Computed values

HfZrO4 (P21/c)
functional: PBE0@PBE
calculated band gap: 6.40 eV

Ni7Ge (P-6m2)
functional: LDA
magnetic moment per atom: 0.24 μ_B/atom

1T-palladium diselenide, [1-100] axis strained uniaxially by +2%
functional: PET-OMat-S (machine-learned potential)
strain energy per atom: 2.170 meV per atom
uniaxial stress (tension positive): 1.818 GPa

HfZrO2Se2 (Pmm2)
functional: LDA
remark: doubtful
average ε∞: 10.41
long-wavelength refractive index n∞ averaged over polarisation directions: 3.226

Ni4PdPt2 (C2/m), FM ordering
functional: PBEsol
magnetic moment per atom: 0.53 μ_B/atom

IrBa2O6 (Fm-3m), +3% equibiaxial strain in (110)
functional: PET-OMat-S (machine-learned potential)
strain energy per atom: 6.459 meV per atom
direction-averaged in-plane stress σip (positive for tension): 2.118 GPa

cubic barium silicide, -0.75% equibiaxial strain in (001)
functional: r2SCAN
remark: without LO-TO splitting
highest Γ-point phonon frequency: 359 1/cm
observed: BaSi2 (orthorhombic, Pnma): highest zone-centre phonon 486 cm⁻¹ (film, Raman microscopy)

ZnPd6Cr (P4/mmm), 120-degree spiral spin configuration
functional: AM05
magnetic moment per atom: 0.00 μ_B/atom